Task: estimate the PET-MAD-S 1.6 (machine-learned potential) result for rhombohedral CaHgF$_{2}$I$_{2}$ [R$\bar{3}$m, #166].
Answer: E$_{f}$ -2.16 eV per atom

Q: What does SevenNet-l3i5 (machine-learned potential) give for hexagonal Ta$_{3}$Co$_{3}$Ge$_{2}$Si [P$\bar{6}$2m, #189]?
A: The E$_{f}$ is -0.46 eV per atom.

Task: estimate the LDA result for trigonal Zr$_{3}$CN$_{2}$ [P$\bar{3}$m1, #164] (remark: doubtful: it includes the strain energy of another functional's geometry).
Answer: E$_{f}$ -1.97 eV per atom

Q: What does LDA give for marcasite-type iron diselenide?
A: The E$_{f}$ is -0.44 eV per atom.
Experiment gives FeSe2 (Pnnm) a formation enthalpy of -108.7 kJ/mol (298 K).

Q: What does GGA-PBEsol give for ThCr2Si2-type ScCo$_{2}$Si$_{2}$?
A: The E$_{f}$ is -0.85 eV per atom.

Task: estimate the GGA-PBE result for rhombohedral ordered Mg$_{0.5}$Zn$_{0.5}$O [R$\bar{3}$m, #166] (remark: doubtful: it includes the strain energy of another functional's geometry).
Answer: E$_{f}$ -2.07 eV per atom

Task: estimate the MACE-MPA-0+D3(BJ) (machine-learned potential) result for orthorhombic RbNaS$_{3}$ [Cmc2$_{1}$, #36].
Answer: E$_{f}$ -0.87 eV per atom

Q: What does PW91 give for a nanosheet of tetradymite-type Sb$_{2}$SeTe$_{2}$ [R$\bar{3}$m, #166] (thickness 1 layer) (remark: doubtful: it includes the strain energy of another functional's geometry)?
A: The E$_{f}$ is -0.18 eV per atom.

Q: What does SevenNet-l3i5 (machine-learned potential) give for monoclinic Na$_{4}$SiGeS$_{6}$ [Cm, #8]?
A: The E$_{f}$ is -0.93 eV per atom.

Task: estimate the GGA-PBEsol result for tetragonal Ga$_{4}$P$_{2}$SbAs [I$\bar{4}$, #82].
Answer: E$_{f}$ -0.29 eV per atom

Task: estimate the revPBE+D3 result for trigonal Ga$_{4}$TeSe$_{2}$S [P3m1, #156] (remark: doubtful: it includes the strain energy of another functional's geometry).
Answer: E$_{f}$ -0.58 eV per atom

Q: What does PET-OMat-S (machine-learned potential) give for orthorhombic Pb$_{3}$CdSn$_{2}$TeSe$_{5}$ [Cmmm, #65]?
A: The E$_{f}$ is -0.46 eV per atom.

Q: What does GGA-PBEsol give for InGaAl2SeS5 [Pm, #6]?
A: The E$_{f}$ is -0.76 eV per atom.

Q: What does PET-OMat-S (machine-learned potential) give for orthorhombic Fe$_{2}$CoNi [Pmmm, #47]?
A: The E$_{f}$ is 0.00 eV per atom.

Q: What does revPBE+D3 give for monoclinic GeSi$_{2}$N$_{4}$ [P2$_{1}$/m, #11] (remark: doubtful: it includes the strain energy of another functional's geometry)?
A: The E$_{f}$ is -0.79 eV per atom.

Q: What does RPBE give for monoclinic Si$_{6}$Ge$_{3}$CSn$_{2}$ [Cm, #8] (remark: doubtful: it includes the strain energy of another functional's geometry)?
A: The E$_{f}$ is 0.29 eV per atom.

Q: What does GGA-PBEsol give for rhombohedral Ca$_{3}$AsPO$_{8}$ [R3m, #160]?
A: The E$_{f}$ is -2.65 eV per atom.

Q: What does GGA-PBEsol give for rhombohedral Sc$_{2}$GaAlS$_{6}$ [R3, #146] (remark: doubtful: it includes the strain energy of another functional's geometry)?
A: The E$_{f}$ is -1.33 eV per atom.

Task: estimate the GGA-PBEsol result for monoclinic Mg$_{4}$ZnCdO$_{6}$ [C2/m, #12].
Answer: E$_{f}$ -2.25 eV per atom

Q: What does GGA-PBE give for tetragonal Ca$_{2}$SnHfO$_{6}$ [P4mm, #99]?
A: The E$_{f}$ is -2.73 eV per atom.

Task: estimate the GGA-PBE result for monoclinic gallium sesquisulfide.
Answer: E$_{f}$ -0.67 eV per atom
As measured, it has a formation enthalpy of -516 kJ/mol (298 K, thermochemical tables).

Task: estimate the GGA-PBE result for a nanosheet of CdHgZn$_{2}$Cl$_{8}$.
Answer: E$_{f}$ -1.00 eV per atom

Task: estimate the GGA-PBE result for monoclinic Hf$_{2}$SnS$_{3}$Se$_{3}$ [Cm, #8] (remark: doubtful: it includes the strain energy of another functional's geometry).
Answer: E$_{f}$ -1.06 eV per atom

Task: estimate the r2SCAN+D3(BJ) result for tetragonal Cs$_{2}$Pb$_{2}$BrCl$_{5}$ [I4/mmm, #139] (remark: doubtful: it includes the strain energy of another functional's geometry).
Answer: E$_{f}$ -1.78 eV per atom

Q: What does GGA-PBE give for monazite-type strontium chromate (remark: doubtful: it includes the strain energy of another functional's geometry)?
A: The E$_{f}$ is -2.38 eV per atom.
When SrCrO4 (P21/c) is measured, the formation enthalpy is -1435 kJ/mol (monoclinic).

Q: What does r2SCAN+rVV10 give for akimotoite (MgSiO3) [R-3] (remark: doubtful: it includes the strain energy of another functional's geometry)?
A: The E$_{f}$ is -3.06 eV per atom.
Experimentally, it has a formation enthalpy of -1509 kJ/mol (akimotoite, 298 K).

Task: estimate the r²SCAN result for rhombohedral Bi$_{3}$Se$_{4}$ [R$\bar{3}$m, #166] (remark: doubtful: it includes the strain energy of another functional's geometry).
Answer: E$_{f}$ -0.32 eV per atom
Experimentally, it has a formation enthalpy of -204.5 kJ/mol (powder, 298 K, EMF of concentration cells).

Q: What does GGA-PBE give for cubic MgCr$_{2}$Se$_{4}$ [Fd$\bar{3}$m, #227] (remark: doubtful: it includes the strain energy of another functional's geometry)?
A: The E$_{f}$ is -0.74 eV per atom.

Q: What does RPBE give for MgZnGe2O6 [R3] (remark: doubtful: it includes the strain energy of another functional's geometry)?
A: The E$_{f}$ is -1.65 eV per atom.

Q: What does MS2 give for hexagonal Ta$_{4}$Cr$_{3}$WN$_{8}$ [P$\bar{6}$m2, #187] (remark: doubtful: it includes the strain energy of another functional's geometry)?
A: The E$_{f}$ is -0.73 eV per atom.

Q: What does GGA-PBEsol give for orthorhombic RhCoNiAl$_{3}$ [Immm, #71]?
A: The E$_{f}$ is -0.74 eV per atom.

Q: What does GGA-PBEsol give for rhombohedral HfTaSi$_{2}$ [R$\bar{3}$m, #166]?
A: The E$_{f}$ is -0.36 eV per atom.